DFT results

Crystal  Symmetry  System  Theory  Remark  Result  experiment
CuAgNiGa  F-43m, no. 216  -  PBE  -  density 9.047 g/cm³; average distance from each atom to its closest neighbor 2.614 Å; length of lattice vector a 6.038 Å; average nearest-neighbor distance at the 8-coordinate Ag site 2.614 Å  -
Mn2AsBr  P3m1  on the lattice of Mn2PBr  rVV10  -  net spin moment 0.00 μ_B/atom  -
YSc2N3  I4/mmm, no. 139  (001) biaxial strain, ε = +0.8%  PET-OMat-S (machine-learned potential)  -  lowest zone-center optical phonon frequency (negative if imaginary) 119.1 cm⁻¹  -
SbScSe2Te  R3m, no. 160  -  SevenNet-0+D3(BJ) (machine-learned potential)  doubtful: it relaxed to a cell whose proportions differ from the given one's by over 8%  bulk elastic modulus 41 GPa  -
InGa3N4  P-4m2, no. 115  (001) biaxial strain, ε = +1.2%  PBE  -  computed E_g 0.95 eV  InGa3N4 (alloy, P63mc): band gap = 2.55 eV (film, 105 nm, 295 K, optical transmission)
BiNbC2  P63mc, no. 186  P = 2 GPa  PBE+D3(BJ)  -  mean atomic volume 17.7 Å³/atom  -
Sn2ZrTiO6  P4/mmm  -  SCAN  doubtful  electron band mass 0.80 m_0  -
Cu5Pb2O6  P-31m, no. 162  -  SevenNet-0 (machine-learned potential)  -  elastic stiffness c44 10.71 GPa; Poisson's ratio (Voigt–Reuss–Hill average) 0.447; longitudinal wave velocity of the polycrystalline aggregate 3.805 km/s; polycrystalline transverse sound velocity 1.179 km/s; θ_D from elastic constants 166.2 K  -